First-principles data

| crystal | symmetry | system | functional | remark | result | measured |
|---|---|---|---|---|---|---|
| CsKAuP | P2_1/m | at 2 GPa | r²SCAN+D4 | doubtful | mean electronic relative permittivity 6.661; long-wavelength refractive index (mean over directions) 2.581 | - |
| SbInSe3 | R3c | - | PBEsol | doubtful | mean electronic relative permittivity 17.04; long-wavelength refractive index (mean over directions) 4.128 | - |
| Hg2SiTe4 | I-42m | - | PBEsol | doubtful | mean electronic relative permittivity 12.29; mean lattice thermal conductivity at 300 K 1.102 W/(m K); lattice thermal conductivity across the c axis at 300 K 1.021 W/(m K); lattice thermal conductivity along the c axis at 300 K 1.263 W/(m K); mean lattice thermal conductivity at 300 K with a single isotope of each element 1.116 W/(m K); long-wavelength refractive index (mean over directions) 3.505 | - |
| AlGaTe5 | I-4 | - | PBEsol | - | mean electronic relative permittivity 15.51; long-wavelength refractive index (mean over directions) 3.939 | - |
| NaAlSnSe4 | I-4 | - | r2SCAN | - | mean electronic relative permittivity 5.096; long-wavelength refractive index (mean over directions) 2.257; birefringence (extraordinary less ordinary index) 0.017 | - |
| RbVCl6 | R-3 | - | r2SCAN | doubtful | mean electronic relative permittivity 4.706; long-wavelength refractive index (mean over directions) 2.169 | - |
| BeZn3Te4 | P-43m | - | r2SCAN | - | mean electronic relative permittivity 7.578; long-wavelength refractive index (mean over directions) 2.753; birefringence (extraordinary less ordinary index) 0.000 | - |
| SrCaMg4P2As2 | Cm | - | r2SCAN | - | mean electronic relative permittivity 7.234; long-wavelength refractive index (mean over directions) 2.689 | - |
| RbNaS | P4/nmm | - | r2SCAN | - | mean electronic relative permittivity 3.301; long-wavelength refractive index (mean over directions) 1.817; birefringence (extraordinary less ordinary index) 0.007 | - |
| BaCaTe2 | P4/mmm | - | r2SCAN | - | mean electronic relative permittivity 5.634; long-wavelength refractive index (mean over directions) 2.373 | - |
| Li2RaSnSe4 | I-42m | - | r2SCAN | - | mean electronic relative permittivity 5.108; long-wavelength refractive index (mean over directions) 2.260; birefringence (extraordinary less ordinary index) -0.013 | - |
| Ag2ZnBr4 | I-4 | lattice parameters set to Ag2ZnCl4 values | PBEsol | - | mean electronic relative permittivity 4.775; long-wavelength refractive index (mean over directions) 2.185; birefringence (extraordinary less ordinary index) -0.033 | - |
| In2Ti2O7 | C2/m | - | PBEsol | - | mean electronic relative permittivity 4.577; long-wavelength refractive index (mean over directions) 2.139 | - |
| BeZnTe2 | Pmc21 | - | r2SCAN | - | mean electronic relative permittivity 7.273; long-wavelength refractive index (mean over directions) 2.697 | - |
| MgCdGe2P4 | I-4 | lattice parameters set to MgCdSi2P4 values | PBEsol | doubtful | mean electronic relative permittivity 10.79; long-wavelength refractive index (mean over directions) 3.285 | - |
| RbSnInBr4Cl2 | C2 | (001) plane strained biaxially by -1.6% | r2SCAN | - | mean electronic relative permittivity 3.166; long-wavelength refractive index (mean over directions) 1.779 | - |
| LiIrSe2 | P-3m1 | - | PBEsol | doubtful | mean electronic relative permittivity 16.65; long-wavelength refractive index (mean over directions) 4.081 | - |
| BiO2 | C2/c | - | r2SCAN | - | mean electronic relative permittivity 6.285; long-wavelength refractive index (mean over directions) 2.507 | - |
| RbNaAsH | P3m1 | - | AK13 | - | mean electronic relative permittivity 3.288; long-wavelength refractive index (mean over directions) 1.813 | - |
| RbSc2Cl7 | Cmmm | (001) plane strained biaxially by -3% | r2SCAN | - | mean electronic relative permittivity 3.533; long-wavelength refractive index (mean over directions) 1.880 | - |
| ScZn2SbO6 | R3 | - | PBEsol+U | - | mean electronic relative permittivity 4.464; long-wavelength refractive index (mean over directions) 2.113; birefringence (extraordinary less ordinary index) -0.022 | - |
| RaPbWO6 | P312 | - | LDA | - | mean electronic relative permittivity 4.899; long-wavelength refractive index (mean over directions) 2.213 | - |
| CaMg2CdO4 | Cmmm | (001) plane strained biaxially by +1.5% | r2SCAN | - | mean electronic relative permittivity 3.720; long-wavelength refractive index (mean over directions) 1.929 | - |
| Rb2NaTiOF5 | I4mm | - | PBEsol | - | mean electronic relative permittivity 2.422; long-wavelength refractive index (mean over directions) 1.556; birefringence (extraordinary less ordinary index) 0.046 | - |
| BaSrCdMoO6 | F-43m | lattice parameters set to BaSrZnMoO6 values | EV93 | - | mean electronic relative permittivity 4.870; long-wavelength refractive index (mean over directions) 2.207; birefringence (extraordinary less ordinary index) 0.000 | - |
| CdHgS2 | C2 | (010) plane strained biaxially by +2.4% | r2SCAN | doubtful | mean electronic relative permittivity 7.488; long-wavelength refractive index (mean over directions) 2.736 | - |
| chalcopyrite MgSiP2 | I-42d | +2.25% shear strain between [100] and [001] | PBEsol | doubtful | mean electronic relative permittivity 8.903; long-wavelength refractive index (mean over directions) 2.984 | unstrained MgSiP2 (I-42d): electronic permittivity = 7.423 (single crystal, in the basal plane, ellipsometry) |
| BaRaZrSnO6 | F-43m | - | PBEsol | - | mean electronic relative permittivity 4.705; long-wavelength refractive index (mean over directions) 2.169; birefringence (extraordinary less ordinary index) 0.000 | - |
| RbLiZnO2 | I-4m2 | - | AM05+U | - | mean electronic relative permittivity 3.365; long-wavelength refractive index (mean over directions) 1.834; birefringence (extraordinary less ordinary index) -0.069 | - |
| Al4C2SSe | I-4 | strained +3.6% in shear between [100] and [001] | PBEsol | doubtful | mean electronic relative permittivity 7.091; long-wavelength refractive index (mean over directions) 2.663 | - |
| K3Sc3Se2STe3 | Cm | uniaxial [100] strain of +1.6%, laterally clamped | PBEsol | doubtful | mean electronic relative permittivity 7.864; long-wavelength refractive index (mean over directions) 2.804 | - |
| Fr3LuF6 | I4/m | - | r2SCAN | - | mean electronic relative permittivity 2.303; long-wavelength refractive index (mean over directions) 1.518; birefringence (extraordinary less ordinary index) 0.011 | - |